Within RPBE+U, a titanium dioxide(0 1 0) slab (space group Pnma, #62) (t_film = 9.2 Å) (remark: doubtful: it includes the strain energy of another functional's geometry) is found to have a surface formation energy of 0.3 J/m^2. Experiment gives TiO2 (rutile, P42/mnm) a mean surface energy of 2.2 J/m² (calorimetry).

a Si2CGe(11-20) slab (space group R3m, #160) (t_film = 5.3 Å) was studied in PBE, where its mean distance to the closest neighbouring atom equals 2.011 angstrom, its slab thickness between the outermost nuclei equals 4.565 angstrom and its shortest interatomic distance equals 1.809 angstrom.

a SnCd2Te3(1 0 0) slab (space group I4/mmm, #139) (t_film = 4.4 Å) was studied in LDA, where its ionisation energy equals 5.3 eV.

Within rev-vdW-DF2, a 2D sheet of PtSiSe2TeS (space group Cm, #8) (1-layer) is found to have a cleavage energy of 0.4 J/m^2.

Ba3CaZr4O12 (space group P-42m, #111) was studied in PBEsol, where its average electron effective mass equals 0.71 m₀.

Within r²SCAN, YAuMg (space group P-62m, #189) is found to have a formation energy from the elements of -0.5 eV atom⁻¹.

A sheet of WS2 was studied in PBEsol, where its ionisation energy equals 5.7 eV.

Within PBEsol, RuCuAl4 (space group I422, #97) is found to have a formation energy from the elements of -0.3 eV atom⁻¹.

An Al-on-Zn substitution in ordered Mg0.5Zn0.5Se (space group P3m1, #156) (substitution level 1/9) was studied in PBE (remark: doubtful), where its total spin moment per cell equals 0.235 Bohr magnetons and its maximum atom-resolved spin moment equals 0.024 Bohr magnetons.

A neutral Si-on-P antisite (site 3 of 3) in a sheet of SiP (36-atom cell) was studied in HSE06@PBE (remark: doubtful), where its calculated widest gap in the density of states around E_F equals 1.032 eV.

a rutile hafnia(1 0 0) slab (t_film = 12.1 Å) was studied in PBEsol, where its ionisation energy equals 7.8 eV.

Within PBEsol, S substituting for Se (6-fold site) in a sheet of Sb4Se3Te3 (1 in 6) is found to have an EA of 4.8 eV.

Within PBE, ZrTa4C5 (space group R-3m) is found to have a density of states N(E) averaged over approximately E_F ± 0.4 eV of 0.292 states/eV per atom.

A 2D sheet of Sb4SSe2Te3 (space group Cm, #8) (2L) was studied in PBE+D3, where its cleavage energy equals 0.4 J/m^2.

Within WC, a P-on-N substitution in HfWN2 (space group P-6m2, #187) (substitution level 1/18) (remark: doubtful: it includes the strain energy of another functional's geometry) is found to have a substitution energy of 3.2 eV.

Within r2SCAN+rVV10, a thin film exposing the (110) face of indium antimonide (around 9 angstroms thick, outermost antimony swapped out for arsenic) is found to have a calculated smallest valence-to-conduction band gap at the same k-point of 0.932 eV.

GeSi2C2Sn (space group I-4m2, #119) was studied in PBEsol, where its lowest ω_opt(Γ) (< 0 if imaginary) equals 117.7 cm-1.

Within MS2, In substituting for Zn (site 1 of 5) in MgZn5S3Se3 (space group P3m1) (1 in 15) (remark: doubtful: the moment doesn't fit the electron count, so bands are partly filled on this k-mesh) is found to have a total spin moment per cell of 0.875 Bohr magnetons and a maximum atom-resolved spin moment of 0.248 Bohr magnetons.

A Ga-on-Sn substitution (next to 2 C) in Sn2Si2CGe3 (space group Pmm2, #25) (dopant: Ga, 25%) was studied in r²SCAN, where its lattice parameter a equals 3.875 angstrom, its b equals 7.522 angstrom, its unit cell dimension c equals 5.638 angstrom, its average bond length at the dopant site (2 nearest neighbors) equals 2.151 angstrom and its volume change per atom equals -3.523 %.

Within PET-OMat-S (machine-learned potential), ZnSiCS (space group R3m, #160) is found to have a bulk elastic modulus of 125 GPa.

Within r²SCAN, the (010) surface of Al2GeSiO7 (space group Cm) (3.9 Å film) is found to have a mean distance to the closest neighbouring atom of 1.745 angstrom, a slab thickness between the outermost nuclei of 2.883 angstrom and a shortest interatomic distance of 1.675 angstrom.

Within PBE+D3(BJ), an As-on-Sb substitution in Bi5Sb3 (space group R3m, #160) (substitution level 1/12) is found to have a substitution energy of 0.1 eV.

Within PBE, a N-on-O substitution (next to 1 Fe and 2 Nb) in iron(III) niobate (space group Cmmm, #65) (substitution level 1/24) (remark: doubtful) is found to have a total spin moment per cell of 0.334 Bohr magnetons and a maximum atom-resolved spin moment of 3.704 Bohr magnetons.

In substituting for Ga (site 2 of 2) in Ga3AlAs4 (space group Pmm2) (1 in 12) was studied in HSE06@PBE, where its calculated widest gap in the density of states around E_F equals 1.375 eV and its calculated energy of the lowest unoccupied state relative to the highest occupied state equals 1.375 eV. In experiments on Ga0.75Al0.25As (alloy, F-43m), the band gap is 1.81 eV (film, 300 K, direct, reflectivity).

a wurtzite cadmium telluride(11-20) slab (t_film = 11.7 Å) was studied in HSE06@PBE, where its calculated smallest valence-to-conduction band gap at the same k-point equals 2.033 eV. When CdTe (wurtzite, P63mc) is measured, the band gap is 1.53 eV (nanostructure, micro-photoluminescence).

The (111) surface of L12 Fe3Ga (space group Pm-3m) (6.2 Å film) was studied in PBE, where its net magnetic moment μ equals 1.8 μB/atom.

The (010) surface of TiGeSi (space group C2/c) (12.5 Å film) was studied in PBEsol, where its work function φ equals 4.6 eV.

Within r²SCAN, a ScCoSi(0 1 0) slab (space group Pnma, #62) (t_film = 7.9 Å) is found to have a density of states N(E) averaged over approximately E_F ± 0.2 eV of 0.843 states/eV per atom.

Within PET-OMAD-S (machine-learned potential), Ga2PN (space group P3m1, #156) is found to have an atomic volume of 15 Å^3/atom.

A 2D sheet of MoWS2Te2 was studied in PBE (remark: doubtful), where its EA equals 4.7 eV.

Hg2Zn3S4Se (space group R3m) was studied in Stillinger-Weber (force field), where its C44 equals 24.34 GPa.

Within r²SCAN, a Hg-on-Ga substitution (site 2 of 2) in GaAl2N3 (space group Cm, #8) (substitution level 1/6) is found to have a total spin moment per cell of 1 Bohr magnetons and a maximum atom-resolved spin moment of 0.181 Bohr magnetons.